DFT results

## KBiTi2O6 (P4/mmm)
PET-OMat-S (machine-learned potential) results
volume: 12.2 Å³ per atom

## SnSi2 (P3m1, no. 156), at the lattice parameters of GeSi2
DFT (PBE) results
electronic DOS in a window of about ±0.4 eV centered on the Fermi energy: 0.093 states/eV per atom

## zinkosite (ZnSO4), -3% (100) biaxial strain
DFT (PBE) results
volume: 11.5 Å³ per atom
experiment: unstrained ZnSO4 (Pnma): volume 11.55 Å³/atom (diffraction)

## Al3V3N8 (P-6, no. 174), -0.8% [1-100] uniaxial strain
DFT (PBEsol) results
unit-cell parameter a: 7.984 Å
lattice constant c: 3.120 Å
volumetric mass density: 3.313 g/cc
mean NN distance: 1.775 Å
minimum first-shell coordination distance d_min of N: 1.727 Å
first-shell N bond distance (max.): 1.925 Å

## AlBNSb (P-6m2)
r2SCAN+D3(BJ) results
volume: 18.1 Å³ per atom

## Li2SnTeO6 (R3, no. 146)
DFT (PBE) results
remark: without LO-TO splitting
highest optical phonon frequency at Γ: 721 cm^-1

## Sn2GeSiO8 (Pmmm, no. 47), +1.5% shear deformation between [010] and [100]
BLYP results
strain energy per atom: 0.833 meV/atom
shear stress component: 1.549 GPa

## GaBP2 (P-4m2, no. 115), -3% (001) biaxial strain
DFT (PBEsol) results
lattice strain perpendicular to the (001) planes: 1.908 %

## trirutile-type Li2TiF6, -0.5% [100] uniaxial strain
B3LYP results
computed E_g^dir: 6.817 eV

## Ga5ScN6 (R3, no. 146)
GFN1-xTB (tight binding) results
remark: without LO-TO splitting
highest optical phonon frequency at Γ: 522 cm^-1

## CsPbCl3 (Amm2, no. 38)
PBE0 results
computed E_g^dir: 3.652 eV

## Sr2ZrPbO6 (P4/mmm, no. 123)
DFT (r2SCAN) results
ΔH_f: -2.69 eV per atom

## Ta2WTiSi4 (Pmm2, no. 25)
PET-OMAD-S (machine-learned potential) results
K_0: 182 GPa

## Ga2AsBi (P3m1, no. 156), -2% [1-100] uniaxial strain
DFT (PBE) results
strain energy per atom: 2.292 meV/atom
uniaxial stress σ (positive in tension): -1.352 GPa

## In3Hg5O4 (C2/m, no. 12), P = 5 GPa
DFT (PBE) results
electronic DOS in a window of about ±0.4 eV centered on the Fermi energy: 0.322 states/eV per atom

## Hf3SSe5 (P3m1, no. 156), P = 2 GPa
PBE0 results
computed E_g^dir: 2.557 eV